{"formula": "PdCo3", "sg": "C2/m", "case": "ferromagnetically ordered", "xc": "RPBE", "density of states within about 0.2 eV of the Fermi level [states/eV per atom]": 0.964, "mean Fermi velocity [10⁵ m/s]": 3.102, "spin polarisation near the Fermi level [%]": -72.45, "largest spin moment on one atom [μB]": 1.837}
{"formula": "CdI2-type iron diiodide", "case": "-4.5% biaxial strain parallel to (0001)", "xc": "rev-vdW-DF2", "net moment [μB/atom]": 0.00}
{"formula": "NaYZr2O6", "sg": "Fm-3m", "xc": "PBE", "volume [Å³/atom]": 14.0}
{"formula": "Mn2SWO7", "sg": "P2_1", "xc": "PBE+U", "volume [Å³/atom]": 15.4}
{"formula": "PtRh", "sg": "R-3m", "xc": "PBE", "remark": "without LO-TO splitting", "top optical phonon [cm-1]": 219}
{"formula": "zirconium silicon sulfide (ZrSiS)", "sg": "P4/nmm", "case": "+1.6% biaxial strain parallel to (110)", "xc": "RPBE", "remark": "without LO-TO splitting", "top optical phonon [cm-1]": 366, "experiment": "unstrained ZrSiS (tetragonal PbFCl-type, P4/nmm): highest zone-centre phonon 347 cm⁻¹ (single crystal, 300 K, Raman spectroscopy)"}
{"formula": "Sn3La2Na2O10", "sg": "I4/mmm", "xc": "PBE+U", "calculated smallest direct gap [eV]": 1.874}
{"formula": "Al2SeS", "case": "sheet, -1.5% biaxial strain in its plane", "xc": "HSE06", "remark": "doubtful", "ionization energy [eV]": 6.64}
{"formula": "PbI4", "sg": "P-43m", "xc": "r2SCAN+D3(BJ)", "lowest optical phonon at the zone centre (negative if imaginary) [cm⁻¹]": 38.79}
{"formula": "Ga2B4N5As", "sg": "P3m1", "case": "at 1 GPa", "xc": "PBE+D3(BJ)", "volume [Å³/atom]": 10.5}
{"formula": "InAuAg2", "sg": "Fm-3m", "xc": "PET-OMat-S (machine-learned potential)", "remark": "without LO-TO splitting", "top optical phonon [cm-1]": 129}
{"formula": "wurtzite indium monoarsenide", "sg": "P6_3mc", "xc": "PET-OMAD-S (machine-learned potential)", "remark": "without LO-TO splitting", "top optical phonon [cm-1]": 210, "experiment": "InAs (P63mc): highest zone-centre phonon 217.2 cm⁻¹ (nanostructure, 78 K, Raman scattering)"}
{"formula": "cubic gallium mononitride", "xc": "PBE", "remark": "without LO-TO splitting", "top optical phonon [cm-1]": 517, "experiment": "highest zone-centre phonon 552 cm⁻¹"}
{"formula": "NiCo3Si4", "sg": "R3", "xc": "PET-OMat-S (machine-learned potential)", "volume [Å³/atom]": 11.0}
{"formula": "β-K2CO3", "sg": "C2/c", "xc": "PBE", "remark": "without LO-TO splitting", "top optical phonon [cm-1]": 1372}
{"formula": "silver aluminium oxide (AgAlO2)", "sg": "R3m", "case": "pressurized to 4.5 GPa", "xc": "r2SCAN", "hole mass (harmonic mean over directions) [m_e]": 1.329}
{"formula": "alpha-germanium(II) selenide", "sg": "Pnma", "case": "-1.5% [001] uniaxial strain", "xc": "rev-vdW-DF2", "volume [Å³/atom]": 23.5, "experiment": "unstrained GeSe (Pnma): volume 22.57 Å³/atom (diffraction)"}
{"formula": "bcc titanium", "xc": "PBEsol", "density of states within about 0.2 eV of the Fermi level [states/eV per atom]": 2.169, "mean Fermi velocity [10⁵ m/s]": 3.103}
{"formula": "Ag6ZnCl8", "sg": "Fm-3m", "xc": "GFN1-xTB (tight binding)", "remark": "without LO-TO splitting", "top optical phonon [cm-1]": 237}
{"formula": "cubic WNaO3", "xc": "r2SCAN", "energy of formation [eV/atom]": -2.28}
{"formula": "face-centered cubic cobalt metal", "xc": "r2SCAN", "net moment [μB/atom]": 1.85, "experiment": "saturation moment per atom 1.7 μB (close-packed cubic)"}
{"formula": "SnIn2Cu9", "sg": "P-3m1", "xc": "SCAN", "density of states within about 0.4 eV of the Fermi level [states/eV per atom]": 0.266}
{"formula": "Ta2NbHf2C5", "sg": "Imm2", "case": "[100]–[001] shear strain: +0.75%", "xc": "r2SCAN", "remark": "doubtful: the k-mesh, or the interpolation on it, may be too coarse", "density of states within about 0.2 eV of the Fermi level [states/eV per atom]": 0.288}
{"formula": "Zr3Ge3N8", "sg": "C2", "case": "-0.5% biaxial strain parallel to (100)", "xc": "LDA", "mean electron mass [m_e]": 0.66}